DFT results

Task: estimate the r2SCAN+D4 result for hexagonal WTe$_2$ (space group #190).
Answer: volume 27.2 Å³/atom

Task: estimate the r2SCAN result for tetragonal MnFeCr$_{10}$N$_{12}$ (space group #99).
Answer: volume 8.9 Å³/atom

Q: What does r2SCAN give for tetragonal Mn$_2$Pt$_5$Cd$_3$ (space group #123)?
A: The volume is 16.1 Å³/atom.

Q: What does r2SCAN give for rhombohedral Ca$_2$PI (space group #166)?
A: The volume is 29.7 Å³/atom.
When it is measured, the volume is 29.75 Å³/atom (diffraction).

Q: What does r2SCAN give for tetragonal SiS$_2$ (space group #137)?
A: The volume is 21.9 Å³/atom.
As measured, SiS2 (I-42d) has a volume of 21.34 Å³/atom (diffraction).

Task: estimate the r2SCAN result for tetragonal ScZr$_2$V$_3$N$_3$ (space group #123).
Answer: volume 12.8 Å³/atom

Q: What does r2SCAN+U+rVV10 give for Co(H2PO2)Cl·H2O (space group Pbca)?
A: The volume is 11.2 Å³/atom.
In experiments on Co(H2PO2)Cl·H2O (Pbca), the volume is 11.50 Å³/atom (diffraction).

Q: What does r2SCAN give for tetragonal Y$_5$Ru$_3$ (space group #140)?
A: The volume is 23.6 Å³/atom.

Q: What does r2SCAN give for cubic Hf$_4$BN$_3$ (space group #221)?
A: The volume is 12.1 Å³/atom.

Q: What does r2SCAN+rVV10 give for tetragonal Mg$_2$RhAgSb$_2$ (space group #115)?
A: The volume is 21.1 Å³/atom.

Task: estimate the r2SCAN result for GdZr3N4 (space group Pm-3m).
Answer: volume 12.8 Å³/atom

Task: estimate the r2SCAN result for Ba16GdSc15O40 (space group P1).
Answer: volume 15.9 Å³/atom

Q: What does r2SCAN give for triclinic Hf$_4$Zr$_3$SbO$_{16}$ (space group #1)?
A: The volume is 11.6 Å³/atom.

Task: estimate the r2SCAN result for monoclinic Ni$_3$InSnS$_2$ (space group #12).
Answer: volume 16.9 Å³/atom

Q: What does r2SCAN give for trigonal CsHf$_{11}$Bi$_3$ (space group #164)?
A: The volume is 27.0 Å³/atom.

Task: estimate the r2SCAN+D4 result for triclinic Lu$_2$HfS$_5$ (space group #2).
Answer: volume 23.6 Å³/atom

Q: What does r2SCAN give for orthorhombic WIr (space group #51)?
A: The volume is 14.9 Å³/atom.

Q: What does r2SCAN give for orthorhombic Re$_3$B (space group #63)?
A: The volume is 12.3 Å³/atom.
As measured, it has a volume of 12.21 Å³/atom (diffraction).

Task: estimate the r2SCAN+rVV10 result for orthorhombic CsPrTeCl$_2$ (space group #62).
Answer: volume 36.2 Å³/atom

Task: estimate the vdW-DF-cx result for monoclinic SrCaN (space group #12).
Answer: volume 25.9 Å³/atom

Task: estimate the r2SCAN result for tetragonal HfPt$_8$ (space group #139).
Answer: volume 15.6 Å³/atom

Q: What does r2SCAN give for tetragonal Au$_2$Al$_3$Pb (space group #129)?
A: The volume is 19.8 Å³/atom.

Q: What does HSE06 give for triclinic Cs$_2$CuAlCl$_5$F (space group #2)?
A: The volume is 35.2 Å³/atom.

Task: estimate the r2SCAN result for wurtzite-derived CdSnN$_2$.
Answer: volume 15.6 Å³/atom